Computed values

When Ni4PtFe3Mn2 (space group P4mm) is calculated with MACE-MPA-0 (machine-learned potential), the single-crystal elastic constant C44 is 114.1 GPa, the isotropic Poisson ratio (VRH) is 0.292, the longitudinal sound velocity v_l (polycrystalline) is 5.017 km/s, the transverse sound velocity v_t of the polycrystalline aggregate is 2.719 km/s and the Debye temperature from elastic wave velocities is 390.6 K. We ran DFT-PBE on Al2TlCAs (space group P4mm) (remark: doubtful) and found that its density of states within about 0.2 eV of the Fermi energy is 0.088 states/eV per atom. We ran MACE-MPA-0 (machine-learned potential) on columbite-type SnO2 and found that its compression modulus is 176 GPa. In experiments on it, the bulk modulus is 208 GPa (powder, X-ray diffraction in a diamond anvil cell). When In2Cu2SSe3 (space group C2) is calculated with rSCAN, the calculated lowest direct bandgap is 0.237 eV. As measured, CuInSe1.5S0.5 (alloy, I-42d) has a band gap of 1.1 eV (film, 295 K, optical transmission). When ZrTa5N6 (space group C2/m) is calculated with DFT-PBEsol, the calculated E_g is 0.00 eV. We ran PBE+D3(BJ) on wurtzite GaN (space group P6_3mc) and found that its V/N is 11.5 A^3/atom. As measured, it has a volume of 11.52 Å³/atom (diffraction). We ran r2SCAN+D3(BJ) on InGa3Se4 (space group Cm) (-1.6% biaxial strain in the (100) plane) and found that its harmonic average of the effective mass of holes over crystal directions is 0.322 m_0, its E_strained − E_unstrained is 4.877 meV per atom and its average in-plane stress (σ_xx + σ_yy)/2 (tensile > 0) is -1.891 GPa. We ran MACE-MPA-0 (machine-learned potential) on Zr2HfCN2 (space group I4mm) ((001) in-plane biaxial strain of +0.8%) and found that its E_strained − E_unstrained is 2.708 meV per atom and its average in-plane stress (σ_xx + σ_yy)/2 (tensile > 0) is 4.357 GPa. We ran DFT-PBEsol on cubic double perovskite WMgBa2O6 ((001) in-plane biaxial strain of -1.6%) and found that its static k value is 20.6. When unstrained WMgBa2O6 (complex perovskite, Fm-3m) is measured, the static permittivity is 19 (at microwave frequency). When Al3NiRhIr (space group P3m1) is calculated with SevenNet-0 (machine-learned potential), the V/N is 13.3 A^3/atom. We ran LAK on Mg3CdO4 (space group P-4m2) and found that its V/N is 13.1 A^3/atom. When ZnNi2O4 (space group Imma) is calculated with DFT-PBEsol, the maximum first-shell O–neighbour separation r_max is 2.023 angstrom.